Calculated properties

HISS predicts that the Ta-Zn-Ga-Al compound Ta6ZnGa2Al3 [C2] has an average volume per atom of 16 Å³ per atom. AM05 predicts that the La-Au-Zn-Sn compound LaAuZn2Sn [I4mm] has an average volume per atom of 22 Å³ per atom. MACE-MPA-0 (machine-learned potential) gives the Ti-Nb compound Ti2Nb5 [R-3m] an average volume per atom of 18 Å³ per atom. optB86b-vdW gives the Sc-Pd-Pt-Sn compound ScPdPtSn [F-43m] an average volume per atom of 18 Å³ per atom. DFT (PBEsol) predicts that MgZn4 [I4/m] has an average volume per atom of 15 Å³ per atom. PET-OMAD-S (machine-learned potential) gives SrCd2GeSi [Fmm2] an average volume per atom of 22 Å³ per atom. ωB97X gives ordered CdSi0.5Ge0.5N2 [I-4] an average volume per atom of 12 Å³ per atom. DFT-LDA gives Al3P2As [I-4m2] (+0.5% biaxial strain in the (001) plane) an average volume per atom of 21 Å³ per atom. PET-OMAD-S (machine-learned potential) predicts that HgSn2Se2Te [P3m1] has an average volume per atom of 26 Å³ per atom. Experiment gives HfGe2 (Cmcm) a volume of 18.03 Å³/atom (diffraction). r2SCAN+SOC gives HfGe2 [Cmcm] an average volume per atom of 18 Å³ per atom. PET-OMat-S+D3(BJ) (machine-learned potential) gives ordered Ga0.4Al0.6Sb [I-4m2] an average volume per atom of 29 Å³ per atom. DFT-LDA gives ordered W0.75Mo0.25O2 [Pmm2] an average volume per atom of 11 Å³ per atom. As measured, unstrained AgGaSe2 (I-42d) has a volume of 24.42 Å³/atom (diffraction). optB86b-vdW predicts that chalcopyrite AgGaSe2 [I-42d] (+2.4% uniaxial strain along [110]) has an average volume per atom of 25 Å³ per atom. HSE06 hybrid DFT predicts that the Ti-Mn-Rh-Sn compound TiMnRhSn [F-43m] has an average volume per atom of 15 Å³ per atom. OFR2 gives the Mg-Pd-Al compound Mg2Pd2Al [C2/m] an average volume per atom of 17 Å³ per atom. DFT (PBEsol) gives MgZnSi2As4 [Pc] an average volume per atom of 22 Å³ per atom.